Computed values

trigonal RbFeMo₂O₈ (space group No. 164), +3% uniaxial strain along [1-100]
functional: PET-OMat-S (machine-learned potential)
volume: 18.2 Å³/atom

Ca4ZnO5 (space group I4/mmm), -0.8% uniaxial strain along [001]
functional: PET-OMat-S (machine-learned potential)
energy relative to the unstrained cell: 0.487 meV/atom
uniaxial stress, positive in tension: -1.452 GPa

Na3OCl (space group Pm-3m), -1% biaxial strain in the (111) plane
functional: PBEsol
mean electron mass: 0.35 m_e

monoclinic InGaNAs (space group No. 6), +0.5% uniaxial strain along [010]
functional: PBEsol
longest distance from Ga to its first shell of neighbours: 2.140 Å
mean transverse strain: -0.128 %

Mg4SeTe3 (space group I-42m)
functional: PBEsol
mean electron mass: 0.19 m_e

vacancy-ordered double perovskite Cs2PbCl6 (space group Fm-3m), +2.25% uniaxial strain along [111], other dimensions held
functional: PBE
mean electron mass: 0.66 m_e

monoclinic ZrO2 (space group P21/c), +2% biaxial strain in the (001) plane
functional: PBEsol
energy relative to the unstrained cell: 10.99 meV/atom
mean in-plane stress, positive in tension: 7.496 GPa

4H-Ge
functional: LDA
lowest optical phonon at the zone centre (negative if imaginary): 47.97 cm⁻¹

monoclinic ordered Zr₀.₅Ti₀.₅Si₂ (space group No. 12), +0.5% biaxial strain in the (010) plane
functional: LDA
density of states within about 0.4 eV of the Fermi level: 0.315 states/eV per atom

MoSSe (space group P-3m1)
functional: SCAN
calculated band gap: 0.72 eV
measured: MoSSe (Janus 1H monolayer, P3m1): optical gap 1.75 eV (monolayer, 77 K, photoluminescence)

rhombohedral Li₂NbBiO₆ (space group No. 146)
functional: PBE
mean electron mass: 0.66 m_e

orthorhombic Hf₂ZrSnO₈ (space group No. 25)
functional: PBEsol
mean electron mass: 0.44 m_e